According to HSE, Ba4TeO3 (Pm-3m, #221) has a calculated electronic band gap of 2.73 eV.

According to HSE, In2AlGaS4 (C2) has a calculated electronic band gap of 0.86 eV.

At the evGW0@r²SCAN level, In3AlP2Sb2 (Pmm2, #25) (constrained to the In3AlAs2Sb2 lattice) shows a calculated electronic band gap of 0.49 eV.

At the HSE level, InGaN2 (I-42d) (-1% biaxial strain in the (001) plane) shows a calculated electronic band gap of 1.56 eV. In the lab, In0.5Ga0.5N (alloy, wurtzite, P63mc) shows a band gap of 1.75 eV (film, 295 K, optical absorption).

According to WC, Li2ScRhO4 (P2/m, #10) has a calculated electronic band gap of 1.31 eV.

At the LDA level, phi-AgIn2 (I4/mcm, #140) (at 0.5 GPa) shows a calculated electronic band gap of 0.00 eV. Experimentally, AgIn2 (C16, I4/mcm) at ambient pressure has a band gap of 0 eV (a metal, no gap).

At the GGA-PBEsol level, RbK2LaCl6 (R3, #146) (+4.5% [0001] uniaxial strain, lateral dimensions fixed) shows a calculated electronic band gap of 4.80 eV.

According to r²SCAN, güggenite (MgCu2O3) has a calculated electronic band gap of 0.00 eV. Experimentally, it has a band gap of 1.0 eV.

At the r²SCAN+D3(BJ) level, beta-vanadium pentoxide (P2_1/m, #11) shows a calculated electronic band gap of 1.81 eV. In the lab, V2O5 (Pmmn) shows a band gap of 2.1 eV.

At the HSE level, wurtzite CdO (P63mc) shows a calculated electronic band gap of 1.13 eV. In experiments on CdO (rock-salt, Fm-3m), the band gap is 0.8 eV (298 K, indirect).

At the HSE level, InSnSb (P3m1) (-0.75% uniaxial strain along [0001]) shows a calculated electronic band gap of 0.00 eV.

According to vdW-DF3-opt2, Ta2WTi3 (Amm2, #38) has a calculated electronic band gap of 0.00 eV.

According to HSEsol, titanium disulfide (TiS2) (R-3m, #166) (constrained to the HfS2 lattice) has a calculated electronic band gap of 1.05 eV. Experiment gives unstrained TiS2 (C6 (CdI2 type), P-3m1) an optical gap of 0.7 eV (298 K, near-stoichiometric, slightly Ti-rich).

According to BLYP, YHfZr2 (Cmmm, #65) has a calculated electronic band gap of 0.00 eV.

According to HSE, ZrAl2Mn3 (P4/mmm, #123) has a calculated electronic band gap of 0.00 eV.

At the HSE06+D3(BJ) level, HfTi3S3Se5 (Pm, #6) (remark: doubtful) shows a calculated electronic band gap of 0.30 eV.

According to evGW@r²SCAN, Mg2Ge4Te3Se3 (Cm) has a calculated electronic band gap of 0.77 eV.

At the optB86b-vdW level, Ti4GaSi (I422, #97) shows a calculated electronic band gap of 0.00 eV.

At the PBEsol+SOC level, V2Al3Zn3 (C222, #21) shows a calculated electronic band gap of 0.00 eV.

At the HSE level, Au2InZn3 (P-4m2) shows a calculated electronic band gap of 0.00 eV.

According to LDA, SrCaW2O8 (I-4) has a calculated electronic band gap of 4.19 eV.

At the LAK level, Mg6CdZn (I4/mmm) shows a calculated electronic band gap of 0.00 eV.

According to GGA-PBEsol, ordered Hf0.5Zr0.5Re2 (F-43m, #216) has a calculated electronic band gap of 0.00 eV.

According to MN12-SX, zinc germanium phosphide (ZnGeP2) (P-4m2, #115) (biaxially strained by +1% in the (001) plane) has a calculated electronic band gap of 0.55 eV. In experiments on unstrained ZnGeP2 (I-42d), the band gap is 2.2 eV.